Calculated properties

crystal	space group	system	method	remark	clamped-ion dielectric permittivity ε(∞)	expt.
Bi4Ge3O12	I-43d	-	r2SCAN0	-	3.74	electronic permittivity 4.335 (cubic eulytite, single crystal, 300 K, IR reflectivity)
CaSnSiO5	C2/c	on the r2SCAN+rVV10 structure	r2SCAN	-	3.22	-
LiBaF3	Pm-3m	-	LDA	-	2.74	-
Li2SO4·H2O	P21	geometry: r2SCAN-rVV10	r2SCAN	-	2.23	-
Sr5Nb4O15	P-3c1	-	HSEsol	-	4.27	-
chalcopyrite-type ZnSnP2	-	geometry: r2SCAN-rVV10	r2SCAN	-	10.5	electronic permittivity 8.08 (chalcopyrite, 300 K)
8H hexagonal perovskite LiBa4Ta3O12	-	-	B3LYP	-	4.07	-
chalcopyrite CdSiAs2	I-42d	-	r2SCAN0	-	9.63	electronic permittivity 11.6 (in the basal plane)
CaTa2O6	Pnma	-	r2SCAN	-	4.53	-
cubic BAs	F-43m	-	HSE06	-	8.91	-
LiMgVO4	Cmcm	geometry: r2SCAN-rVV10	r2SCAN	-	3.43	-
InI	Cmcm	-	RPBE	it relaxed far from the starting structure	4.20	electronic permittivity 7.7
corundum-type Mg4Ta2O9	-	-	r2SCAN	-	3.59	-
scheelite-type SrMoO4	-	-	HSE06	-	3.27	-
Sr2YTaO6	P21/c	-	r2SCAN	-	4.03	-
orthorhombic GeS	Pnma	-	revPBE+D3	D3 may have made this false	12.0	electronic permittivity 14.8 (along c)